Calculated properties

formula & space group & system & method & remark & result & observed \\
\hline
zinc(II) selenide & - & - & DFT-LDA & - & volume 22 Å^3/atom & volume 22.55 Å³/atom (diffraction) \\
TiWTaAl & F-43m & on the lattice of TiWMoAl & AM05 & without LO-TO splitting & maximum zone-center phonon frequency (no LO-TO splitting) 349 cm^-1 & - \\
rocksalt rubidium iodide & - & - & GGA-PBEsol & - & v$_L$ (polycrystal) 2.232 km s⁻¹; polycrystalline shear wave velocity 1.206 km s⁻¹; Debye temperature Θ$_D$ from the average sound velocity 109.9 K & longitudinal speed of sound 2.231 km/s (NaCl structure, polycrystal, derived from elastic constants and density, VRH average), transverse speed of sound 1.198 km/s (298 K), Debye temperature 103 K \\
RbS$_3$Cl & R3m & - & r²SCAN & doubtful & electron band mass 2.82 m_0 & - \\